Calculated properties

When potassium tantalate (space group Pm3̄m) (under biaxial strain of +1% in the (110) plane) is calculated with DFT-HSE06, the ρ is 6.924 g/cm³, the ⟨d_NN⟩ is 2.162 Å, the shortest Ta–X distance (X in the first shell) is 1.998 Å, the first-shell Ta bond distance (max.) is 2.014 Å and the lattice strain perpendicular to the (110) planes is -0.646 %. Measurements on unstrained KTaO3 (cubic perovskite, Pm-3m) find a density of 7.022 g/cm³ (calculated from crystal structure). When thortveitite (scandium disilicate) is calculated with DFT-HSE06, the ρ is 3.391 g/cm³, the ⟨d_NN⟩ is 1.707 Å, the lattice parameter along the a axis is 6.494 Å, the b-axis lattice constant is 8.513 Å, the unit cell dimension c is 4.688 Å and the lattice parameter β (conventional cell) is 102.8 deg. In experiments on Sc2Si2O7 (C2/m), the density is 3.39 g/cm³ and a = 6.505, b = 8.501, c = 4.68 Å (295 K, powder X-ray diffraction, on the paper's own axes). When intermetallic Au₄Ga (space group I4̄2m) is calculated with DFT-r2SCAN, the ρ is 15.07 g/cm³, the ⟨d_NN⟩ is 2.577 Å, the lattice parameter along the a axis is 5.859 Å and the Ga-site bond length averaged over the 8 nearest neighbours is 2.582 Å. When beta-oxygen (O) is calculated with r²SCAN+D3(BJ), the ρ is 1.457 g/cm³ and the ⟨d_NN⟩ is 1.207 Å. Experiment gives it a density of 1.495 g/cm³ (β, crystallographic). When cesium gold oxide (CsAuO) (space group Cmcm) is calculated with DFT-HSE06, the ρ is 5.989 g/cm³, the ⟨d_NN⟩ is 2.328 Å, the lattice parameter along the a axis is 5.698 Å, the b-axis lattice constant is 11.00 Å, the unit cell dimension c is 6.118 Å and the O-site bond length averaged over the 2 nearest neighbours is 2.011 Å. When CsAuO (tetragonal, KAgO type, I-4) is measured, the density is 7.26 g/cm³ (directly measured density). We ran r²SCAN+D3(BJ) on CuFO (space group C2/m) and found that its ρ is 4.666 g/cm³ and its lattice parameter β (conventional cell) is 103.1 deg. When CsCl-type rhodium aluminide (under biaxial strain of -2% in the (110) plane) is calculated with DFT-r2SCAN, the ρ is 8.383 g/cm³, the ⟨d_NN⟩ is 2.527 Å, the shortest Al–X distance (X in the first shell) is 2.527 Å, the first-shell Al bond distance (max.) is 2.587 Å and the lattice strain perpendicular to the (110) planes is 1.470 %. As measured, unstrained RhAl (Pm-3m) has a density of 8.1 g/cm³ (X-ray). When intermetallic Ca₂CoAu₃ (space group C2/m) is calculated with DFT-PBEsol, the ρ is 10.63 g/cm³, the ⟨d_NN⟩ is 2.816 Å, the lattice parameter along the a axis is 9.179 Å, the unit cell dimension c is 5.357 Å and the Au-site bond length averaged over the 12 nearest neighbours is 2.958 Å.